First-principles data

| Formula | Symmetry | System | Theory | Result | measured |
|---|---|---|---|---|---|
| Ca2PdSn3 | Cm | - | r²SCAN | shear modulus 25.4 GPa; Young's modulus 66.4 GPa; Poisson ratio 0.31; density 5.91 g/cm³; hydrostatic bulk modulus 56.0 GPa; universal anisotropy index 0.31 | - |
| RbNaSnO3 | C2/c | - | r²SCAN + spin-orbit coupling | valence spin splitting 0.00 meV; valence spin splitting coefficient α 0.00 eV Å; conduction spin splitting 0.00 meV; conduction spin splitting coefficient α 0.00 eV Å | - |
| Y2RhBi | P21/m | - | r²SCAN+rVV10 | mean Bader charge (Y) 1.62 e; mean Bader charge (Rh) -1.87 e; mean Bader charge (Bi) -1.38 e | - |
| ZrVMo14 | Cmmm | - | r²SCAN | electrons per atom (filled shells, Zr 4d) 3.2; band centre from the Fermi level (filled shells, Zr 4d) -2.33 eV; electrons per atom (filled shells, V 3d) 3.8; band centre from the Fermi level (filled shells, V 3d) -1.74 eV; electrons per atom (filled shells, Mo 4d) 5.2; band centre from the Fermi level (filled shells, Mo 4d) -2.73 eV | - |
| Na3Mn(BO3)(PO4) | P21/m | - | r²SCAN+U | quadrupole coupling size (B) 2.54 MHz; highest NQR line (B) 1.31 MHz; field gradient Vzz (P) 1.61 ×10²¹ V/m²; field gradient's asymmetry (P) 0.96 | - |
| Y6Ru5Ag | Immm | 99Ru Mössbauer spectroscopy | r²SCAN | mean isomer shift against Ru metal -0.18 mm/s | - |
| In2RuI8 | C2/m | - | r²SCAN+rVV10 shifted to the HSE06 gap | refractive index at long wavelengths 2.32; electronic permittivity 5.39; refractive index at 589 nm 2.56; birefringence at long wavelengths 0.326; birefringence at 589 nm 0.514; onset of direct absorption at 1 per μm 2.31 eV | - |
| KCrF3 | P4/mmm | - | r²SCAN+U | Neel temperature 57 K; mean field temperature 91 K; Curie Weiss temperature -79 K; magnon bandwidth 12 meV; fastest magnon speed 6.9 km/s; slowest magnon speed 2.9 km/s | KCrF3 (C2/m): Néel temperature = 79.5 K (where incommensurate order sets in, from the heat capacity, on a polycrystal); KCrF3 (I4/mcm): Curie-Weiss temperature = 0 K (fitted 85-350 K) |